Calculated properties

[r2SCAN+D3(BJ)] monoclinic YTaSe5S [#6]: ΔH_f = -1.03 eV atom⁻¹
[rev-vdW-DF2] (111) 3C-silver surface, film thickness 18.7 Å: work function Φ = 4.69 eV [experimental value: work function = 4.72 eV (fcc, (111) face, photoelectric measurement)]
[PBE+D3(BJ)] (11-20) hexagonal Na3Cl2Br surface [#187], film thickness 4.0 Å (remark: doubtful: it includes the strain energy of another functional's geometry): surface energy per unit area = 0.29 J/m^2
[PBEsol] trigonal GaAlAsSb [#156]: ΔH_f = -0.22 eV atom⁻¹
[PBE+D3] Hg4Te3S [P-43m], P substituting for Te, 1 in 12 (remark: doubtful: it includes the strain energy of another functional's geometry): ΔE_sub = 0.69 eV
[HSE06] MgO [Fm-3m]: calculated energy band gap = 6.19 eV [experimental value: band gap = 8.0 eV (rock-salt, approximate value)]
[PBEsol] Ga2Al2As3Sb [R3m], (11-20) surface, 8.2 Å film: electron affinity (EA) = 4.19 eV
[LDA] triclinic Cd2HgZnSe4 [#1], Cu_Hg, 1 of 4 replaced: calculated HOMO-LUMO energy gap ΔE_HL = 0.000 eV
[SevenNet-l3i5 (machine-learned potential)] trigonal TaV3Zr4C4N4 [#156]: average volume per atom = 11.4 Å³ per atom
[PBE+D3(BJ)] tetragonal GaAl4P5 [#82] (remark: doubtful): average electron effective mass = 0.34 m_0
[PBE] monoclinic PtNiGeSi [#11]: near-Fermi-level density of states (DOS, window half-width ≈ 0.2 eV) = 0.322 states/eV per atom
[PBE] (001) cubic cobalt monogermanide surface, film thickness 7.0 Å: mean nearest-neighbour distance = 2.360 Å, film thickness (nucleus to nucleus) = 5.526 Å, shortest interatomic distance = 2.327 Å
[PBEsol] monoclinic Ta2NbCo8Al [#12]: near-Fermi-level density of states (DOS, window half-width ≈ 0.4 eV) = 0.693 states/eV per atom, energy of mixing ΔE_mix (reference states: Ta3Co8Al and Nb3Co8Al, both in space group C2/m) = 0.653 meV per atom
[PBE] rhombohedral barium titanate, Fe_Ti, 1 of 7 replaced (remark: doubtful): net spin magnetic moment per cell = 3.998 Bohr magnetons, maximum atom-resolved spin moment = 3.106 Bohr magnetons
[r2SCAN] (001) orthorhombic dicobalt phosphide surface, film thickness 13.1 Å: work function Φ = 4.90 eV
[PET-OMat-S (machine-learned potential)] hexagonal SrIn2P2 [#194], neutral Li_i, 30-atom simulation cell, with respect to the elemental phases: E_f = -0.39 eV
[PBE] rhombohedral WSSe [#160], ultrathin sheet, N = 3 layers (remark: doubtful): ionisation energy = 5.63 eV
[PBE] tetragonal RhCuAl4 [#97], Mn_Cu, 1 of 4 replaced (remark: doubtful): net spin magnetic moment per cell = 1.722 Bohr magnetons
[PBEsol] trigonal MnCoNi [#156]: average volume per atom = 10.2 Å³ per atom
[r2SCANh] rhombohedral Al2NP [#160], at a (0001) biaxial strain of -1.5%, indices referred to the ordered structure's axes: calculated max. energy gap near E_F = 0.269 eV, calculated HOMO-LUMO energy gap ΔE_HL = 0.269 eV
[r2SCAN] half-Heusler lithium zinc phosphide: average volume per atom = 15.5 Å³ per atom [experimental value: volume = 16.08 Å³/atom (diffraction)]
[PBEsol] rhombohedral In5Ga2N7 [#160], Ge_In (site 5 of 5), 20% Ge substitution: unit-cell edge length a = 3.406 Å, length of lattice vector c = 57.91 Å, mean dopant–neighbour distance over the 4 closest atoms = 1.998 Å, ΔV_atom/V_atom = -2.786 %
[PBEsol] orthorhombic strontium orthoplumbate (Sr2PbO4) [#55], neutral v_Sr, 28-atom simulation cell, with respect to the elemental phases: E_f = 8.74 eV
[PBE+D3(BJ)] monoclinic ZrSnSe4 [#10], ultrathin sheet, N = 2 layers: mean nearest-neighbour distance = 2.690 Å, height difference Δz between the highest and lowest atoms = 9.298 Å, mean layer spacing = 6.088 Å